{"compound": "ordered Ba0.25Ca0.75Se", "space_group": "No. 123", "system": "at 8 GPa", "method": "DFT-PBEsol", "volume [Å³/atom]": 24.8}
{"compound": "Sc2PbZrO6", "space_group": "No. 146", "method": "DFT (r2SCAN)", "volume [Å³/atom]": 13.1}
{"compound": "Cd3Ga3Sb3Se2S", "space_group": "No. 8", "method": "HISS", "volume [Å³/atom]": 27.8}
{"compound": "NaIn2SbTe2", "space_group": "I-4m2", "method": "rev-vdW-DF2", "volume [Å³/atom]": 38.4}
{"compound": "NaMoTl2F6", "space_group": "Fm-3m", "method": "DFT (r2SCAN)", "volume [Å³/atom]": 15.9, "experiment": "volume = 16.17 Å³/atom (diffraction)"}
{"compound": "WNi3", "space_group": "Pm-3m", "method": "DFT-PBEsol", "volume [Å³/atom]": 11.7}
{"compound": "ZnAlPS", "space_group": "No. 160", "method": "DFT-PBEsol", "volume [Å³/atom]": 19.8}
{"compound": "AlSe", "space_group": "R-3m", "method": "r2SCAN+D3(BJ)", "volume [Å³/atom]": 24.9}
{"compound": "MnFeAl2", "space_group": "Fm-3m", "method": "DFT-PBEsol", "volume [Å³/atom]": 12.0}
{"compound": "ordered Ta0.5Nb0.5Pd", "space_group": "No. 99", "method": "PET-MAD-S 1.6 (machine-learned potential)", "volume [Å³/atom]": 16.5}
{"compound": "Sr2BiH2", "space_group": "No. 139", "method": "hybrid DFT (HSE06)", "volume [Å³/atom]": 23.5}
{"compound": "Cu2CdGeSeS3", "space_group": "P1", "method": "r2SCANh", "volume [Å³/atom]": 20.6}
{"compound": "Cr8MgGa", "space_group": "P-1", "method": "MACE-MPA-0 (machine-learned potential)", "volume [Å³/atom]": 12.7}
{"compound": "Mg2CuAu4", "space_group": "No. 139", "method": "TM", "volume [Å³/atom]": 17.3}
{"compound": "SnGeSi4", "space_group": "No. 119", "system": "-2.25% biaxial strain in the (001) plane", "method": "DFT-PBEsol", "volume [Å³/atom]": 21.9}
{"compound": "Cd3Zn2Sn", "space_group": "No. 123", "method": "DFT-PBEsol", "volume [Å³/atom]": 19.8}